Crystal, Symmetry, System, Functional, Result, experimental value
Hf-Rh-Zn-Ga compound Hf₃Rh₆Zn₂Ga, "Immm, #71", under 15 GPa, HSE06, atomic volume 14 Å3/atom, -
CeCuGe (cerium copper germanide), "P6₃/mmc, #194", "(0001) in-plane biaxial strain of +1.6%, no out-of-plane cell relaxation", r²SCAN-L, calculated E_g 0.0 eV, -
post-perovskite magnesium metagermanate, "Cmcm, #63", -, HLE17, calculated E_g 3.3 eV, "MgGeO3 (Pbca): optical gap = 5.68 eV (polycrystal, 295 K, diffuse reflectance)"
trizirconium tetranitride (Zr₃N₄), "C2/m, #12", -, SevenNet-l3i5 (machine-learned potential), atomic volume 14 Å3/atom, Zr3N4 (I-43d): volume = 10.94 Å³/atom (diffraction)